With PET-MAD-S 1.6 (machine-learned potential), we obtain for tetragonal ScY4S4 (#87) a min. optical phonon freq. at Γ (imag. as negative) of 97.06 cm⁻¹.
With HSE, we obtain for monoclinic NiRh2Co5 (#8) a theoretical E_gap of 0.00 eV.
Calculations on monoclinic ordered Hf0.5Zr0.5S2 (#15) with HSE06+D3 yield a theoretical E_gap of 1.88 eV.
Calculations on cubic Li2O(110) surface (#225) (film thickness 8.1 Å) with SCAN (remark: doubtful: it includes the strain energy of another functional's geometry) yield a specific surface energy of 1.12 J/m².
With HLE17, we obtain for a (111)-cut slab of Cu2P (thickness ~12 Å, Pd replacing the outermost Cu atoms) a work function φ of 5.26 eV.
Calculations on a Vac(Ba)^0 center (site 2 of 2) in trigonal Cr2NbBa3O9 (#164) (30-atom supercell, elemental reference states) with rMS-RPBEl (remark: doubtful: it includes the strain energy of another functional's geometry) yield an E_f of 7.02 eV.
Calculations on orthorhombic Sn2Al2Sr3 (#71) with HSE yield a density of states within about 0.2 eV of the Fermi energy of 0.246 states/eV per atom.
Calculations on tetragonal CuAu2(001) surface (#139) (film thickness 5.7 Å) with r²SCAN yield a density of states within about 0.2 eV of the Fermi energy of 0.271 states/eV per atom.
With r²SCAN, we obtain for a neutral S vacancy (site 2 of 3) in a sheet of ZnPS3 (30-atom cell, from the pure elements) an E_f of 1.51 eV.
Calculations on a Vac(Sc)^0 center (8-fold site) in hexagonal Sc5As3 (#193) (48-atom supercell, Sc-rich conditions) with HSE (remark: doubtful: it includes the strain energy of another functional's geometry) yield an E_f of 0.59 eV.
With r²SCAN, we obtain for a Vac(P)^0 center in orthorhombic Na2FrP (#59) (32-atom supercell, elemental reference states) an E_f of 2.83 eV.
Calculations on tetragonal MoTaN(101) surface (#129) (film thickness 11.4 Å) with MVS (remark: doubtful) yield a density of states within about 0.2 eV of the Fermi energy of 0.447 states/eV per atom.
Calculations on Au substituting for Pd (5-fold site) in Sr3Pd4Sn7 (P-1) (1 in 8) with WC yield a density of states within about 0.4 eV of the Fermi energy of 0.448 states/eV per atom.
Calculations on monoclinic SnZrS4(100) surface (#4) (film thickness 12.5 Å) with r²SCAN yield an EA of 5.93 eV.
With rev-vdW-DF2, we obtain for monoclinic ordered WSe0.5S0.25Te1.25 (#8) a ΔEf of -0.27 eV per atom.
Calculations on the (100) surface of BaRuIrAs2 (I-4m2) (6.1 Å film) with r²SCAN+SOC yield a work function φ of 3.85 eV.
With HSE, we obtain for a Ga(Ge) center in orthorhombic Cd2GeAs4 (#62) (on 1 of 4 sublattice sites) a theoretical widest DOS gap near the Fermi level EF of 0.639 eV and a theoretical energy of the lowest unoccupied state relative to the highest occupied state of 0.000 eV.
With MACE-MPA-0 (machine-learned potential), we obtain for an Ag(In) center in hexagonal InZnLa (#186) (on 1 of 8 sublattice sites) a substitution energy E_sub of 0.55 eV.
With r²SCAN+SOC, we obtain for a Ti(Y) center in monoclinic Zn2Ni4Y2La (#12) (on 1 of 8 sublattice sites) (remark: doubtful: it includes the strain energy of another functional's geometry) a substitution energy E_sub of 0.94 eV.
Calculations on In4Al3N7 (I-4m2) with PET-OMat-S (machine-learned potential) yield a Hill-averaged shear modulus GH of 77.49 GPa, a VRH Young's modulus of 197.6 GPa, an elastic modulus C11 of 276.2 GPa, an elastic modulus C12 of 49.01 GPa, an elastic modulus C13 of 115.3 GPa and an elastic modulus C33 of 207.0 GPa.
Calculations on Rb4NiO4 (C2/m) with r²SCAN yield a density of states within about 0.4 eV of the Fermi energy of 0.431 states/eV per atom, a spin polarisation in the vicinity of the Fermi level of -75.37 % and a largest on-site spin moment of 0.964 μ_B.
With SevenNet-0 (machine-learned potential), we obtain for tetragonal AlIr2HfSr (#119) a K0 of 114 GPa.
Calculations on a Hf(Ca) center in tetragonal Ir2NbTiCa (#119) (on 1 of 5 sublattice sites) with OFR2 (remark: doubtful: it includes the strain energy of another functional's geometry) yield a substitution energy E_sub of 0.86 eV.
Experimentally, AgC4N3 (Ima2) has a = 8.064, b = 9.777, c = 6.279 Å (single crystal, 100 K, single-crystal X-ray diffraction, on the paper's own axes). With HSE06+D3, we obtain for orthorhombic AgC4N3 (#46) a lattice constant a of 7.899 angstrom, a unit-cell edge length b of 10.27 angstrom and a c-axis length of 6.353 angstrom.